DFT results

When PbVO2Se (P4/mmm, tetragonal) is calculated with GGA-PBEsol, the net magnetization is 0.21 μB per atom.

When PdCo2 (Immm, orthorhombic) is calculated with GGA-PBE, the net magnetization is 1.26 μB per atom.

When MnNiV2O6 (P-1, triclinic) is calculated with r²SCAN, the net magnetization is 0.30 μB per atom.

When VTaO4 (P-4m2, tetragonal) is calculated with rev-vdW-DF2, the net magnetization is 0.33 μB per atom.

When CuTi (Pm-3m, cubic) (using the CuZr cell parameters) is calculated with GGA-PBEsol, the net magnetization is 0.46 μB per atom.

We ran GGA-PBE on Mn2CuZn (P4/mmm, tetragonal) (remark: not the ground state) and found that its net magnetization is 1.68 μB per atom.

We ran GGA-PBEsol on PrLuAgZn (P4mm) (remark: doubtful) and found that its net magnetization is 0.63 μB per atom.

We ran WC on hexagonal iron germanide (P6/mmm, hexagonal) (+1.2% shear, axes [0001] and [1-100]) and found that its net magnetization is 0.64 μB per atom. In experiments on unstrained FeGe (B20, P213), the saturation moment per atom is 0.5 μB (bulk, field-saturated helimagnet).

When NiFe (P-6m2, hexagonal) is calculated with GGA-PBE, the net magnetization is 1.53 μB per atom. In experiments on Fe0.5Ni0.5 (alloy, Fm-3m), the saturation moment per atom is 1.69 μB (experimental value quoted from Swartzendruber et al.).

When NbCo2Ge (Fm-3m, cubic) (P = 8 GPa) is calculated with LDA, the net magnetization is 0.32 μB per atom.

We ran r²SCAN on Ta3MoO8 (Immm, orthorhombic) (P = 20 GPa) and found that its net magnetization is 0.18 μB per atom.

We ran r²SCAN on PdNiAg2 (Pmmm, orthorhombic) (+1.6% (010) biaxial strain, out-of-plane dimension fixed) and found that its net magnetization is 0.22 μB per atom.